Computed values

GW (G0W0@PBE) predicts that c-boron nitride (+3% biaxial (001) strain at constant perpendicular cell length) has a calculated smallest direct gap of 10.38 eV. Experiment gives BN (hexagonal (h-BN), P63/mmc) a smallest direct gap of 6.4 eV (film, 300 K, photocurrent spectroscopy). optB86b-vdW gives rhombohedral ordered Al₀.₅Ga₀.₅N [R3̄m] a calculated smallest direct gap of 2.742 eV.